DFT results

According to BLYP, KLuW2O8 [C2/c] (remark: the highest of several in any direction) has a zone-center LO phonon frequency of 889 1/cm.
According to HSE06+D3, CsCl-type thallium monobromide [Pm-3m, No. 221] (remark: of the electrons alone, at long wavelengths) has an optical refractive index of 2.37 and a Δn of 0.000. Measurements on TlBr (Pm-3m) find a refractive index of 2.418 (cubic, at 589 nm).
According to HSEsol, hexagonal lanthanum oxysulphide has a calculated minimum vertical gap between the valence and conduction bands of 4.33 eV.
At the PBEsol level, rubidium chlorate [R3m, No. 160] shows an a-axis lattice constant of 6.005 Å and a length of lattice vector c of 8.439 Å. Measurements on it find a = 6.089, c = 8.174 Å.
According to rev-vdW-DF2, yttrium tetraboride [P4/mbm, No. 127] has an a-axis lattice constant of 7.087 Å and a length of lattice vector c of 4.011 Å. In the lab, it shows a = 7.099 Å (UB4 type, single crystal, 298 K).
At the BLYP level, orthorhombic copper metagermanate (remark: it relaxed far from the starting structure) shows a calculated bandgap energy of 0.75 eV. Measurements on CuGeO3 (Pmma) find a band gap of 3.5 eV (orthorhombic chain germanate, optical absorption).
According to vdW-DF-cx, hexagonal yttrium monoaluminate has an a-axis lattice constant of 3.450 Å and a length of lattice vector c of 11.412 Å. As measured, it has a = 3.678, c = 10.52 Å (hexagonal).
At the HSE06 level, Rh2TiSn intermetallic [I4/mmm, No. 139] shows an enthalpy of formation of -0.95 eV atom⁻¹.
At the PBE level, RbBi2 [Fd-3m] shows an a-axis lattice constant of 9.705 Å. Experimentally, it has a = 9.601 Å (C15 Cu2Mg type).
At the PBEsol level, K2AgIn3Se6 (potassium silver indium selenide) [C2/c, No. 15] shows a mean atomic volume of 29.9 Å^3/atom. Measurements on it find a volume of 29.69 Å³/atom (293 K, diffraction).
According to r2SCAN+D4, BaGa2Si2O8 [C2/c, No. 15] has a mean atomic volume of 14.6 Å^3/atom. When it is measured, the volume is 14.71 Å³/atom (diffraction).
At the optB88-vdW level, hexagonal rhenium diboride shows a G (polycrystalline average) of 265 GPa, an aggregate Young's modulus of 628 GPa, an isotropic Poisson ratio ν of 0.185, a C11 of 628 GPa, a C12 of 151 GPa and a C13 of 123 GPa. Experimentally, it has a shear modulus of 276 GPa (polycrystal, 300 K, resonant ultrasound spectroscopy), a Young's modulus of 642 GPa (polycrystal, 300 K, resonant ultrasound spectroscopy), a Poisson's ratio of 0.21 (hexagonal ReB2 type, 295 K, resonant ultrasound spectroscopy), a C11 of 674 GPa (hexagonal ReB2 type, 295 K, resonant ultrasound spectroscopy), a C12 of 192 GPa (hexagonal ReB2 type, 295 K, resonant ultrasound spectroscopy) and a C13 of 185 GPa (295 K, resonant ultrasound spectroscopy).
At the LDA level, orthorhombic palladium disulfide shows an a-axis lattice constant of 5.456 Å, a length of lattice vector b of 5.519 Å and a length of lattice vector c of 7.012 Å. As measured, PdS2 (Pbca) has a = 5.46, b = 5.541, c = 7.531 Å (powder, on the paper's own axes).
According to r2SCAN+D3, OsO2 [P42/mnm] has a mean atomic volume of 10.6 Å^3/atom. As measured, OsO2 (P42/mnm) has a volume of 10.75 Å³/atom (diffraction).
According to r2SCAN0, BaEr2ZnO5 [Pnma] (remark: 4f levels left out) has a calculated bandgap energy of 5.83 eV.
According to r2SCAN with independent particles and HSE06's gap, where absorption reaches 1 per μm, marcasite-type OsP2 [Pnnm] (on the r2SCAN structure) (remark: by direct transitions alone, 0.40 eV above the indirect gap) has a calculated optical (excitonic) gap of 1.81 eV. Measurements on it find an optical gap of 1.2 eV (ceramic, 298 K, approximate, sintered sample, diffuse reflectance).
According to r2SCANh, Sr2YTaO6 [P21/c] has a calculated bandgap energy of 5.31 eV. Measurements on it find an optical gap of 4.7 eV (at room temperature, from the onset of optical absorption).
At the r2SCAN-L level, γ′-Fe4N [Pm-3m] shows a mean atomic volume of 11.0 Å^3/atom. Experiment gives Fe4N (P-43m) a volume of 10.89 Å³/atom (diffraction).
At the HSE06 level, rock-salt cobaltous oxide [Fm-3m, No. 225] shows an a-axis lattice constant of 4.250 Å. Measurements on it find a = 4.26 Å (rock-salt, high and intermediate temperatures, above 284 K).
According to BEEF-vdW, phenakite-type dilithium tetrafluoroberyllate has an a-axis lattice constant of 13.570 Å and a length of lattice vector c of 9.066 Å. Measurements on Li2BeF4 (R-3) find a = 13.29, c = 8.91 Å (diffraction).
According to revTPSS, delta-MoN [P63mc] has an enthalpy of formation of -0.48 eV atom⁻¹. Experiment gives MoN (phase not stated) a formation enthalpy of -70 kJ/mol.
According to HSEsol, erbium monosilicide [Cmcm, No. 63] has an a-axis lattice constant of 4.188 Å, a length of lattice vector b of 10.334 Å and a length of lattice vector c of 3.750 Å. Experiment gives it a = 4.19, b = 10.35, c = 3.78 Å (diffraction, on the paper's own axes).
According to r2SCAN, spinel Er2CdS4 has an a-axis lattice constant of 11.155 Å. In the lab, it shows a = 11.135 Å (spinel).
At the vdW-DF3-opt2 level, C40 NbSi2 [P6222] shows an a-axis lattice constant of 4.802 Å and a length of lattice vector c of 6.602 Å. As measured, NbSi2 (P6222) has a = 4.785, c = 6.576 Å (CrSi2 type (C40), X-ray diffraction).